Computed values

SbAsP6 in R3
functional: PBEsol
formation energy: 0.08 eV per atom

LuHAt2 in P63/mmc, at 1 GPa
functional: rVV10
remark: without LO-TO splitting
highest optical phonon frequency at Γ: 846 cm-1

Cr-Fe-Pt compound CrFe4Pt in F-43m
functional: PBEsol
remark: doubtful
total magnetic moment per atom: 0.98 μB/atom

aluminum antimonide (AlSb) in P63/mmc, under biaxial strain of +2% in the (0001) plane
functional: PBEsol
wavenumber of the lowest-lying optical phonon at the Brillouin zone centre (negative if imaginary): 107.3 cm-1

BiSbS2O2 in Cmcm
functional: LDA
remark: doubtful: the cell and its end members may not have kept one structure
energy of mixing ΔE_mix (reference states: BiSO and SbSO, both in space group I4/mmm): -8.581 meV atom⁻¹

L12 VIr3, under uniaxial strain of +3% in the [001] direction
functional: rSCAN
near-Fermi-level density of states (DOS, window half-width ≈ 0.2 eV): 0.504 states/eV per atom
⟨vF⟩: 5.051 10⁵ m/s

beta-TeO3
functional: HSE06
computed energy gap: 2.91 eV
experiment: band gap 3.25 eV (VF3-type rhombohedral (phase I, beta-TeO3), powder)

SrCdSbH in P3m1
functional: LDA
me*: 0.24 m0

LaNi2B2C in I4/mmm
functional: LDA
formation energy: -0.48 eV per atom

In2AlGaTe4 in P1
functional: BEEF-vdW
computed energy gap: 0.71 eV

moganite (SiO2) in C2/c, under biaxial strain of -1.5% in the (100) plane
functional: r2SCAN
wavenumber of the lowest-lying optical phonon at the Brillouin zone centre (negative if imaginary): 67.16 cm-1
orientationally averaged electronic relative permittivity εr,∞: 2.413
n∞ (orientational average): 1.554
experiment: unstrained SiO2 (amorphous): electronic permittivity 2.25; unstrained SiO2 (quartz, P3121): refractive index 1.5 (at 2000 nm)

beryllium selenide (BeSe) in P4/nmm, +1% [100] uniaxial strain, lateral dimensions fixed
functional: AK13
computed Eg (direct): 4.050 eV
experiment: unstrained BeSe (zincblende, F-43m): smallest direct gap 5.5 eV (direct gap at zone centre)

ordered InSb0.75P0.25 in Cm
functional: r²SCAN+rVV10
formation energy: -0.19 eV per atom

Ti-Nb-Zn compound Ti3Nb2Zn in Cmmm, cell parameters taken from Ti3Mo2Zn
functional: PBEsol
remark: doubtful
electron-phonon resistivity at 300 K: 60.0 μΩ·cm

In3GaP3Sb in R3m, under uniaxial strain of -1.5% in the [1-100] direction
functional: HSE06
computed Eg (direct): 0.676 eV
total energy per atom referenced to zero strain: 1.793 meV atom⁻¹
axial stress under uniaxial loading (tensile positive): -1.438 GPa

SrSiF6 in R-3, cell parameters taken from CaSiF6
functional: DD-RSH-CAM
computed energy gap: 14.95 eV

Ti2Se3 in R-3c, +1% biaxial strain in the (0001) plane
functional: HISS
wavenumber of the lowest-lying optical phonon at the Brillouin zone centre (negative if imaginary): 96.46 cm-1

lutetium tantalum oxide (LuTaO4) in Cmcm
functional: optB86b-vdW
me*: 0.53 m0

Mn-Ni compound MnNi7 in Fm-3m
functional: MEAM (force field)
atomic volume: 11.1 A^3/atom

vanadium molybdenum arsenide (VMoAs2) in P-3m1, cell parameters taken from VMoP2
functional: PBEsol
electron-phonon resistivity at 300 K: 18.7 μΩ·cm

9R-BaRuO3 in R-3m, under uniaxial strain of -2.4% in the [11-20] direction
functional: HSE06
atomic volume: 13.4 A^3/atom
experiment: unstrained BaRuO3 (R-3m): volume 13.78 Å³/atom (diffraction)

La2CoSi in R3m
functional: r2SCAN
remark: without LO-TO splitting
highest optical phonon frequency at Γ: 322 cm-1

Cs5AuI4 in I4/mmm
functional: PET-OMat-S (machine-learned potential)
K0: 8 GPa

α-V2O5, +1% equibiaxial strain in (001), other strain components zero
functional: PBE0
computed energy gap: 4.12 eV
experiment: unstrained V2O5 (Pmmn): band gap 2.17 eV